Computed values

## ScInN2 (space group P3m1), -1% biaxial strain in the (0001) plane
revPBE+D3(BJ)-ATM results
minimum optical phonon frequency ω_min at the Γ point (imaginary modes negative): 112.6 1/cm
ε_∞ (isotropic average): 6.728

## Ge4S2SeTe (space group Pm)
rev-vdW-DF2 results
hole effective mass m_h* harmonically averaged over directions: 0.647 m_e

## TaNbP2 (space group P4/mmm)
PBEsol results
formation energy per atom: -0.59 eV atom⁻¹

## WCr2B3 (space group C2/m)
PBE results
remark: doubtful: it includes the strain energy of another functional's geometry
total-energy difference E − E(ordered Amm2): 9.368 meV per atom

## AlB2-type zirconium diboride (space group P6/mmm)
r2SCAN results
mean density of states in a window of roughly ±0.2 eV centred on E_F: 0.102 states/eV per atom

## Si5GeN8 (space group Cc), +2% biaxial strain in the (001) plane
PBEsol results
CBM effective mass: 0.48 m_e

## NaRb3H4 (space group Pmmm), Pmm2 order
PBE results
average volume per atom: 24.4 Å^3/atom

## ilmenite-type manganese metastannate
PBEsol results
a-axis length: 5.358 angstrom
c: 14.44 angstrom
crystallographic density D_x: 6.153 g/cm³
mean nearest-neighbor separation: 2.061 angstrom
shortest Sn–neighbor distance in the first coordination shell: 2.051 angstrom
maximum distance from Sn to its first-shell neighbors: 2.130 angstrom
observed: a = 5.359, c = 14.505 Å (diffraction)